{"formula": "MnFeB8", "sg": "P2/m", "xc": "DFT (PBEsol)", "calculated density [g/cm³]": 4.625, "mean nearest-neighbor separation [Å]": 1.762, "lattice parameter a [Å]": 4.518, "length of lattice vector b [Å]": 2.964, "cell parameter along the c axis [Å]": 5.289, "β angle of the conventional unit cell [degrees]": 90.05}
{"formula": "InS", "sg": "Pnma", "xc": "DFT (PBEsol)", "ΔE (vs. Pnnm phase) [meV per atom]": 91.84}
{"formula": "Sn9Si7", "sg": "Cm", "xc": "LAK", "remark": "doubtful: it includes the strain energy of another functional's geometry", "enthalpy of formation [eV atom⁻¹]": 0.20}
{"formula": "Al5Ga3Te4Se4", "case": "sheet, +1.6% biaxial strain in its plane", "xc": "HSE06@PBE", "remark": "doubtful", "E_vac − E_CBM [eV]": 3.63}
{"formula": "orthorhombic ZnSiN2", "sg": "Pna21", "case": "-1% uniaxial deformation along [001]", "xc": "DFT (PBEsol)", "hole effective mass (harmonic mean over directions) [m0]": 1.137, "strain energy [meV per atom]": 1.378, "σ (uniaxial, tension positive) [GPa]": -3.905}
{"formula": "BaPt5", "sg": "P6/mmm", "case": "-1% biaxial strain in the (0001) plane", "xc": "LAK", "electronic density of states near the Fermi level (within about 0.2 eV) [states/eV per atom]": 0.613, "strain energy [meV per atom]": 2.584, "mean biaxial stress (tension positive) [GPa]": -1.847}
{"formula": "TiSnS2Se2", "case": "two-dimensional crystal, in-plane strain: +4.5%, biaxial", "xc": "SevenNet-l3i5 (machine-learned potential)", "strain energy [meV per atom]": 30.64, "mean in-plane 2D stress (positive = tensile) [N/m]": 2.511}
{"formula": "Ta2VMn", "sg": "P2/m", "case": "(001) in-plane biaxial strain of -1%", "xc": "DFT (PBE)", "theoretical electronic band gap [eV]": 0.00}
{"formula": "SrRuO3", "sg": "Pnma", "case": "-2.4% biaxial strain in the (100) plane", "xc": "r2SCAN meta-GGA", "cell volume per atom [Å³ per atom]": 11.9, "lab value": "unstrained SrRuO3 (Pnma): volume = 12.08 Å³/atom (diffraction)"}
{"formula": "Cs4RuPtF12", "sg": "P-3m1", "xc": "SevenNet-l3i5 (machine-learned potential)", "remark": "without LO-TO splitting", "highest Γ-point phonon frequency [1/cm]": 536}
{"formula": "CdPbS2", "sg": "P4/mmm", "xc": "DFT (PBE)", "cell volume per atom [Å³ per atom]": 24.1}
{"formula": "GaAl2N3", "sg": "P-3m1", "case": "+3.6% biaxial strain in the (10-10) plane, other dimensions held", "xc": "DFT (PBEsol)", "strain energy [meV per atom]": 41.98, "mean biaxial stress (tension positive) [GPa]": 20.05}
{"formula": "SnBiScSe4", "case": "two-dimensional crystal", "xc": "HSE03", "theoretical electronic band gap [eV]": 1.16}
{"formula": "TaMoN2", "sg": "Imm2", "xc": "DFT (PBEsol)", "electronic density of states near the Fermi level (within about 0.2 eV) [states/eV per atom]": 0.341, "average Fermi velocity [10⁵ m/s]": 5.095}
{"formula": "BaSrCa2Ti4O12", "sg": "I4/mmm", "case": "(001) in-plane biaxial strain of +3%", "xc": "PBE0+D3(BJ)-ATM", "theoretical electronic band gap [eV]": 3.89}
{"formula": "WB2", "sg": "R-3m", "xc": "DFT-LDA", "electronic density of states near the Fermi level (within about 0.2 eV) [states/eV per atom]": 0.296}
{"formula": "In6P3As2Sb", "sg": "P-4m2", "case": "[100], [001] shear strain component = +4.5%", "xc": "DFT (PBEsol)", "strain energy [meV per atom]": 6.069, "shear stress component [GPa]": 1.565}
{"formula": "MgAg6", "sg": "I4/mmm", "case": "-1% uniaxial deformation along [100]", "xc": "DFT (PBEsol)", "electronic density of states near the Fermi level (within about 0.2 eV) [states/eV per atom]": 0.280, "strain energy [meV per atom]": 0.251, "σ (uniaxial, tension positive) [GPa]": -0.663}
{"formula": "orthorhombic WB", "case": "+1.5% uniaxial deformation along [001]", "xc": "DFT (PBE)", "electronic density of states near the Fermi level (within about 0.2 eV) [states/eV per atom]": 0.401, "average Fermi velocity [10⁵ m/s]": 6.585, "strain energy [meV per atom]": 2.747, "σ (uniaxial, tension positive) [GPa]": 5.833}
{"formula": "α-GeSe", "sg": "Pnma", "xc": "revTPSS", "remark": "doubtful: it includes the strain energy of another functional's geometry", "enthalpy of formation [eV atom⁻¹]": -0.27, "lab value": "formation enthalpy = -50.3 kJ/mol, or -0.26066 eV/atom (298.15 K)"}
{"formula": "PbSnSSe", "sg": "Amm2", "xc": "r²SCAN+rVV10", "maximum first-shell Se–neighbour separation r_max [Å]": 3.001}
{"formula": "NiAs-type CrSb", "xc": "DFT (PBE)", "electronic density of states near the Fermi level (within about 0.2 eV) [states/eV per atom]": 0.556, "average Fermi velocity [10⁵ m/s]": 4.672, "degree of spin polarisation around EF [%]": 31.09, "largest atomic spin magnetic moment [μB]": 2.846, "lab value": "ordered moment = 2.7 μB (for Cr, 298 K, neutron diffraction)"}
{"formula": "Nb", "sg": "Im-3m", "xc": "DFT-LDA", "electronic density of states near the Fermi level (within about 0.2 eV) [states/eV per atom]": 1.442, "average Fermi velocity [10⁵ m/s]": 5.873}
{"formula": "TaNb2P3", "sg": "I4/mmm", "case": "at 4 GPa", "xc": "DFT (PBEsol)", "ΔV/V0 [%]": -2.117}
{"formula": "Hf5ZrN6", "sg": "P-6m2", "xc": "RPBE", "remark": "doubtful: it includes the strain energy of another functional's geometry", "enthalpy of formation [eV atom⁻¹]": -1.72}
{"formula": "MnCl2", "case": "two-dimensional crystal", "xc": "r2SCAN meta-GGA", "remark": "not the ground state", "largest atomic spin magnetic moment [μB]": 4.465}
{"formula": "KLaTe2", "sg": "R-3m", "case": "+3% uniaxial deformation along [1-100]", "xc": "DFT (PBE)", "cell parameter along the c axis [Å]": 24.42, "calculated density [g/cm³]": 4.473, "mean nearest-neighbor separation [Å]": 3.340, "minimum distance from K to its nearest neighbors [Å]": 3.598, "maximum first-shell K–neighbour separation r_max [Å]": 3.627, "mean lateral strain ε_lat [%]": -0.828, "lab value": "unstrained KLaTe2 (R-3m): a = 4.66, c = 24.41 Å"}
{"formula": "Pb4SSe3", "sg": "I4/mmm", "xc": "GFN1-xTB (tight binding)", "remark": "doubtful: the cells may differ in a second way, such as a distortion that only some of them made, so their differences needn't come from the stated change", "cell volume per atom [Å³ per atom]": 25.3}
{"formula": "KBiTi2O6", "sg": "Fm-3m", "case": "P = 4 GPa", "xc": "revPBE", "remark": "doubtful", "hole effective mass (harmonic mean over directions) [m0]": 1.382}
{"formula": "CsBiF6", "sg": "R-3", "case": "(0001) in-plane biaxial strain of -1%", "xc": "DFT (PBE)", "lowest ω_opt(Γ) (< 0 if imaginary) [1/cm]": 47.95, "direction-averaged optical dielectric constant": 2.223, "mean long-wavelength refractive index": 1.491, "double refraction (ne − no)": 0.007}
{"formula": "Zn2GeSiN4", "sg": "Pc", "xc": "SevenNet-0 (machine-learned potential)", "lowest ω_opt(Γ) (< 0 if imaginary) [1/cm]": 129.5}
{"formula": "thortveitite (Sc2Si2O7)", "case": "+3% biaxial (001) strain at constant perpendicular cell length", "xc": "DFT-LDA", "theoretical electronic band gap [eV]": 3.84}